ErRh3B2 in P6/mmm, No. 191 was studied in r2SCAN, where its volume equals 13 Å³/atom. Experiment gives ErRh3B2 (C2/m) a volume of 12.85 Å³/atom (diffraction).

BaHg2TcF8 in P-1 was studied in r2SCAN, where its volume equals 19 Å³/atom.

In2VBr5 in Fmm2, No. 42 was studied in r2SCAN+U+rVV10, where its volume equals 35 Å³/atom.

Within r2SCAN, Na2Sb4O7 in C2/c is found to have a volume of 18 Å³/atom. Experimentally, Na2Sb4O7 (C2/c) has a volume of 17.61 Å³/atom (diffraction).

Within r2SCAN, ScMgAu2Al2 in P-3m1, No. 164 is found to have a volume of 18 Å³/atom.

Mn3Ti3Sn2O16 in Cm was studied in r2SCAN+U, where its volume equals 11 Å³/atom.

Within r2SCAN+rVV10, Ba2GdInS5 in Cmc2_1, No. 36 is found to have a volume of 27 Å³/atom.

MgPdPtZn in F-43m was studied in r2SCAN, where its volume equals 15 Å³/atom.

Within r2SCAN+rVV10, Cs3Pr2SmTe6 in C2/m, No. 12 is found to have a volume of 41 Å³/atom.

Within r2SCAN+U, MnPaNpO6 in P2_1/c, No. 14 is found to have a volume of 14 Å³/atom.

Within r2SCAN, Ru5Si3 in Pbam, No. 55 is found to have a volume of 13 Å³/atom.

Within r2SCAN, Y2Co5Ni5 in Pmmm, No. 47 is found to have a volume of 14 Å³/atom.